DFT results

According to revTPSS, the (11-20) surface of PbSb2O6-type CaSb2O6 [P-31m] (7.9 Å film) has an electron affinity (EA) of 5.25 eV.
According to r²SCAN+D3(BJ), a sheet of MoReS3Se [Pm] (2 layers) (remark: doubtful) has a work function φ of 4.28 eV.
According to PBE+D3, the (001) surface of LaB<sub>12</sub> (lanthanum boride) [Fm-3m] (3.8 Å film) has a DOS within ~0.2 eV of E<sub>F</sub> of 0.183 states/eV per atom.
At the revTPSS level, SrTiO<sub>3</sub> (strontium titanium oxide) [P4/mmm] (under +1% of biaxial strain in the (001) plane) shows a calculated max. energy gap near E<sub>F</sub> of 1.902 eV and a calculated HOMO-LUMO energy gap ΔE<sub>HL</sub> of 1.902 eV. As measured, unstrained SrTiO3 (cubic perovskite, Pm-3m) has a band gap of 3.25 eV.
At the DFT (LDA) level, FeAsS(010) surface [P2<sub>1</sub>/c] (5.6 Å film) (remark: doubtful: it includes the strain energy of another functional's geometry) shows a surface energy σ of 1.68 J m⁻².
At the DFT-PBEsol level, ordered CaCl<sub>1.5</sub>Br<sub>0.5</sub>(11-20) surface [P-6m2] (9.4 Å film) shows an ionization potential (IP) of 6.15 eV.
At the DFT-PBEsol level, a neutral Cu vacancy (14-fold site) in MgCu [P4mm] (24-atom cell) shows an average outward displacement of the defect's nearest neighbors of -0.054 angstrom and a greatest distance moved by any host atom of 0.201 angstrom.
According to SCAN, O<sub>i</sub><sup>0</sup> in face-centered cubic Al (27-atom cell) has a DOS within ~0.4 eV of E<sub>F</sub> of 0.359 states/eV per atom.
At the revPBE level, Cs<sub>2</sub>Se<sub>3</sub> (cesium selenide) [Cmc2<sub>1</sub>] (remark: doubtful: it includes the strain energy of another functional's geometry) shows a formation energy from the elements of -0.80 eV atom⁻¹.
At the PBE0@PBE level, the (001) surface of rock-salt BaSe [Fm-3m] (16.7 Å film) shows an electron affinity (EA) of 1.75 eV. When BaSe (cubic, Fm-3m) is measured, the electron affinity is 0.95 eV (298 K).
At the LAK level, Va<sub>Cu</sub><sup>0</sup> in Al<sub>2</sub>Cu intermetallic [P-3m1] (27-atom cell) shows a DOS within ~0.4 eV of E<sub>F</sub> of 0.261 states/eV per atom.
At the DFT-PBE level, O<sub>N</sub> (next to 3 Hf and 3 Nb) in Hf<sub>2</sub>Zr<sub>2</sub>NbN<sub>5</sub> (hafnium zirconium niobium nitride) [R3m] (1 in 20) shows a DOS within ~0.4 eV of E<sub>F</sub> of 0.325 states/eV per atom.
At the DFT-HSE06 level, a sheet of Hf3TiS8 [P2/m] (2 layers) shows an ionization potential (IP) of 6.77 eV.
At the DFT (LDA) level, Va<sub>Zn</sub><sup>0</sup> in ZnSnO<sub>3</sub> (zinc tin oxide) [R32] (40-atom cell) shows a calculated max. energy gap near E<sub>F</sub> of 1.076 eV and a calculated HOMO-LUMO energy gap ΔE<sub>HL</sub> of 0.000 eV. Experimentally, undoped ZnSnO3 (R-3) has a band gap of 3.7 eV (powder, optical absorption).
According to PBE+D3(BJ), a neutral Mo vacancy in MoWS4 [P-6m2] (24-atom cell) has an average outward displacement of the defect's nearest neighbors of -0.016 angstrom and a greatest distance moved by any host atom of 0.029 angstrom.
At the HSEsol level, the (11-20) surface of NaBeAs (sodium beryllium arsenide) [P6<sub>3</sub>/mmc] (5.7 Å film) shows an electron affinity (EA) of 3.01 eV.
At the DFT-PBEsol level, SnPb<sub>2</sub>Se<sub>2</sub>Te [Immm] shows a calculated energy gap of 0.00 eV.
At the DFT-PBEsol level, In<sub>Ga</sub> (site 2 of 2) in ScGa<sub>2</sub>AlO<sub>6</sub> (scandium gallium aluminum oxide) [R3] (1 in 8) shows a cell parameter a of 5.076 angstrom, a c-axis lattice parameter of 13.52 angstrom, a ⟨d<sub>NN</sub>⟩ (dopant site, 6-fold coordination) of 2.142 angstrom and a relative change in volume per atom of 2.179 %.
At the HSE06@PBE level, ordered Ge<sub>0.5</sub>Si<sub>0.5</sub>O<sub>2</sub>(100) surface [Cmmm] (6.1 Å film) shows an ionization potential (IP) of 9.58 eV.
According to DFT-PBE, Mn(111) surface [Fm-3m] (18.2 Å film) (remark: doubtful) has an average nearest-neighbor distance of 2.425 angstrom, a film thickness measured between the outermost atomic centers of 16.03 angstrom and a closest atom–atom distance of 2.379 angstrom.
At the HSE06@PBE level, ordered Sn<sub>0.125</sub>Si<sub>0.875</sub> [P-43m] shows a calculated max. energy gap near E<sub>F</sub> of 0.719 eV and a calculated HOMO-LUMO energy gap ΔE<sub>HL</sub> of 0.719 eV.
At the DFT-PBEsol level, Va<sub>C</sub><sup>0</sup> in Zr<sub>2</sub>CN [P4/mmm] (32-atom cell, from the pure elements) shows an E<sub>form</sub> of 1.20 eV.
According to DFT-PBE, Va<sub>Ru</sub><sup>0</sup> in RuNiAl<sub>2</sub> intermetallic [P4/mmm] (32-atom cell, from the pure elements) (remark: doubtful: it includes the strain energy of another functional's geometry) has an E<sub>form</sub> of 1.83 eV.
According to DFT-PBE, the (110) surface of Zr<sub>2</sub>PtZn intermetallic [P4mm] (7.1 Å film) has a DOS within ~0.2 eV of E<sub>F</sub> of 0.797 states/eV per atom.
According to DFT-r2SCAN, corundum-type In<sub>2</sub>O<sub>3</sub>(0001) surface (4.8 Å film) has an average nearest-neighbor distance of 2.026 angstrom, a film thickness measured between the outermost atomic centers of 3.180 angstrom and a closest atom–atom distance of 1.994 angstrom.
At the DFT-r2SCAN level, Th<sub>3</sub>ScAs<sub>4</sub> (thorium scandium arsenide) [Pm-3m] shows an average volume per atom of 26.1 Å^3/atom.
At the DFT-PBEsol level, Te<sub>In</sub><sup>0</sup> (5-fold site) in a sheet of ordered InAlSe<sub>1.5</sub>Te<sub>1.5</sub> (20-atom cell, from the pure elements) (remark: doubtful: it includes the strain energy of another functional's geometry) shows an E<sub>form</sub> of 1.28 eV.
According to HSE06@PBE, cristobalite-type GeO<sub>2</sub>(001) surface [P4<sub>1</sub>2<sub>1</sub>2] (7.2 Å film) has an electron affinity (EA) of 5.29 eV.
At the DFT-PBEsol level, In substituting for Sn in SnSi5 [I-4m2] (1 in 5) shows an energy of substitution of 0.68 eV.
According to DFT-PBE, the (001) surface of Ta<sub>2</sub>NbGe<sub>6</sub> (tantalum niobium germanide) [C222] (6.8 Å film) has a surface energy σ of 1.82 J m⁻².
At the DFT-PBEsol level, the (11-20) surface of RbLi2H3 [P-3m1] (10.0 Å film) (remark: doubtful: the cells may differ in a second way, such as a distortion that only some of them made, so their differences needn't come from the stated change) shows an ionization potential (IP) of 2.83 eV.
According to r²SCAN+rVV10, Va<sub>C</sub><sup>0</sup> (next to 1 Al and 3 V) in AlVC<sub>2</sub> (aluminum vanadium carbide) [P3m1] (32-atom cell) has a DOS within ~0.4 eV of E<sub>F</sub> of 0.238 states/eV per atom.